Crystal, Symmetry, Case, observed, Theory, Remark, Result
ZrNbSe2Te2, No. 164, -, -, r2SCAN+rVV10, -, density 6.337 g cm⁻³; mean NN distance 2.758 Å; lattice parameter along the a axis 3.717 Å; c-axis lattice parameter 13.08 Å; average nearest-neighbor distance at the 6-coordinate Nb site 2.648 Å
Ta3Sn, No. 223, -, -, PBEsol, -, DOS near EF (about ±0.2 eV) 1.155 states/eV per atom
ScBiO4, No. 65, +1% biaxial strain in the (010) plane, -, GW (G0W0 from HSE06), -, calculated lowest direct bandgap 2.176 eV; median of the energy distribution of optical transitions 8.473 eV
BaMgAg2As2O8, No. 147, on the lattice of BaMgAg2V2O8, -, HSE06, doubtful, hole effective mass mh* harmonically averaged over directions 1.904 m_e
Li2NiBr5, Cm, -, -, PBEsol, -, average nearest-neighbor distance at the 5-coordinate Ni site 2.397 Å
In4GaP4As, No. 160, -, -, r2SCAN, -, average electron effective mass 0.08 m_e
L12 TiPd3, -, -2.4% uniaxial strain along [111], -, HSE12s, -, DOS near EF (about ±0.2 eV) 0.244 states/eV per atom; mean Fermi velocity ⟨vF⟩ 5.418 10⁵ m/s
Ta2Sn, No. 139, -, -, r2SCAN, -, ΘD (elastic) 316.9 K
SO2, Aea2, -, -, LDA, -, hole effective mass mh* harmonically averaged over directions 1.890 m_e
VNi5Cu2, No. 139, -, -, HSE06, -, calculated bandgap 0.00 eV
La4PdPt3Si4, No. 1, Cm order, -, r2SCAN-L, -, DOS near EF (about ±0.4 eV) 0.641 states/eV per atom
monoclinic benzene (C6H6), -, at 1.5 GPa, -, rVV10, -, average electron effective mass 1.20 m_e
Ta5VCoSb, No. 25, -, -, r2SCAN, -, DOS near EF (about ±0.2 eV) 0.877 states/eV per atom; near-EF spin polarization 27.34 %; shear modulus (VRH average) 79.54 GPa; VRH Young's modulus 209.6 GPa; maximum spin magnetic moment on a single atom 1.530 μ_B; νH 0.318
Ti5Nb4Al, P4/mmm, -, -, PET-OMAD-S (machine-learned potential), -, incompressibility 115 GPa
Sr4PdAu3, Pmm2, "+1.5% uniaxial strain along [001], other dimensions held", -, TM, doubtful, DOS near EF (about ±0.2 eV) 0.502 states/eV per atom
ZrNb2WC4, No. 160, -, -, PBEsol, -, calculated bandgap 0.00 eV
LaPdInGa2, Imm2, "+4.5% biaxial strain in the (100) plane, other dimensions held", -, r2SCAN, -, mean NN distance 2.728 Å; shortest In nearest-neighbour distance 2.718 Å; longest center-to-vertex distance in the In coordination polyhedron 2.876 Å
TaTiRu3Co3, No. 115, -, -, SevenNet-0 (machine-learned potential), -, c44 54.39 GPa; νH 0.417
C10H2F4O2S, No. 2, at 1 GPa, -, HSE06+D3(BJ), -, lowest zone-center optical phonon frequency (negative if imaginary) 50.28 cm-1
CaRhCoP2, No. 119, at 12 GPa, -, PBEsol, -, net spin moment 0.00 Bohr magnetons per atom
M-niobia, -, -, Nb2O5 (phase not stated): electron mass 3 m_e (density-of-states), r2SCAN, -, average electron effective mass 0.53 m_e
Fe5InAl4, No. 123, -, -, LDA, doubtful: it includes the strain energy of another functional's geometry, formation energy from the elements -0.24 eV atom⁻¹
Mo4V5CrCo2, C2/m, -, -, PET-OMat-S (machine-learned potential), without LO-TO splitting, ω_max(Γ) 404 cm-1
Cu4S3Se, No. 115, -, -, MACE-MPA-0 (machine-learned potential), -, shear modulus (VRH average) 21.33 GPa; VRH Young's modulus 58.31 GPa; c11 107.6 GPa; c12 43.50 GPa; c13 66.18 GPa; c33 89.57 GPa
ScInN2, No. 166, on the lattice of YScN2, -, PET-MAD-S 1.6 (machine-learned potential), without LO-TO splitting, ω_max(Γ) 539 cm-1
Mo2Ge3, C2/m, -, -, PBEsol, -, DOS near EF (about ±0.2 eV) 0.500 states/eV per atom
CaMgMo2N6, No. 1, -1% biaxial strain in the (010) plane, -, vdW-DF, -, calculated lowest direct bandgap 0.284 eV
Ba3Cu4Sb4, No. 12, -, -, PBEsol, -, DOS near EF (about ±0.4 eV) 0.257 states/eV per atom
PbBeZn2S4, No. 156, -, -, GLLB-SC, -, hole effective mass mh* harmonically averaged over directions 0.600 m_e
Mg6SnAl, P4/mmm, +1.5% biaxial strain in the (100) plane, -, HSE06, -, DOS near EF (about ±0.2 eV) 0.350 states/eV per atom
Ti2TaSe2Te4, No. 156, -, -, PBEsol, -, DOS near EF (about ±0.2 eV) 0.786 states/eV per atom
Ga, R-3m, "-2.25% biaxial strain in the (0001) plane, other dimensions held", "unstrained Ga (Cmce): band gap 0 eV (a metal, no gap)", r2SCAN, -, calculated bandgap 0.00 eV